DFT results

Compound  Space group  measured  Method  Volume [Å³ per atom]
In2BrCl  Pmc2_1, #26  -  r²SCAN+rVV10  29.9
BeBa2Si2O7  P-42_1m, #113  -  r2SCAN meta-GGA  13.9
Re2Ti5B6  Cmmm, #65  -  r2SCAN meta-GGA  10.5
Mg2Sc2N  P-3m1, #164  -  vdW-DF-cx  18.6
InAuNb8  P4mm, #99  -  r2SCAN meta-GGA  18.3
Ti6SnN3  Cmc21  -  r2SCAN meta-GGA  13.0
MgInF3  Pm-3m  -  r²SCAN+rVV10  13.3
AlOsHfSc  F-43m, #216  -  r2SCAN meta-GGA  17.7
TiTaC  P-3m1  -  r2SCAN meta-GGA  13.5
Ga2ZnGeP4  I-4, #82  -  r2SCAN meta-GGA  20.1
rock-salt GdN  -  volume 15.62 Å³/atom (diffraction)  r²SCAN+rVV10  15.2
ThNi4Al  Cmmm  -  r2SCAN meta-GGA  14.4
Ni3ThY3CsC9  Pmn2_1, #31  -  r2SCAN meta-GGA  15.2
Lu2Hf4Ga3C3  Cmcm  -  r2SCAN meta-GGA  16.9
rock-salt ScSb  Fm-3m  volume 25.14 Å³/atom (diffraction)  r2SCAN meta-GGA  25.4
Ir2TaMg2  I4/mmm, #139  -  r2SCAN meta-GGA  16.8
cementite-type Pd3P  -  volume 14.35 Å³/atom (diffraction)  r2SCAN meta-GGA  14.7
khatyrkite (Al2Cu)  -  volume 14.96 Å³/atom (diffraction)  r2SCAN meta-GGA  14.4
GaAl3N4  P-43m  -  r2SCAN meta-GGA  10.7
beta-Si3N4  -  volume 10.39 Å³/atom (200 K, diffraction)  r²SCAN+rVV10  10.4
BeGa2SnP4  I-42m  -  r2SCAN meta-GGA  20.1
Ti6Sc5B10C6  P3m1, #156  -  r²SCAN+rVV10  10.0
Cd3Sr5Sb3F7  P4/nmm, #129  -  r²SCAN+rVV10  20.9
ZrWSi  Pnma  -  r2SCAN meta-GGA  16.8
TaB  Fm-3m, #225  TaB (Cmcm): volume 11.21 Å³/atom (diffraction)  r2SCAN meta-GGA  12.0
Cr4Mn3Zn2GeSe3S5  P31m, #157  -  r2SCAN meta-GGA  17.6
Be2PtRu  Fm-3m, #225  -  r2SCAN meta-GGA  10.9
V5B6  Pmma, #51  -  r2SCAN meta-GGA  8.6
TiZrSi  Fmmm, #69  -  r2SCAN meta-GGA  17.4
MoTe3O12  P-1  -  r²SCAN+rVV10  11.5
Be3Ni2Zr  Cmmm, #65  -  r2SCAN meta-GGA  11.0
CoFeB  I4_1/amd, #141  -  r2SCAN meta-GGA  9.1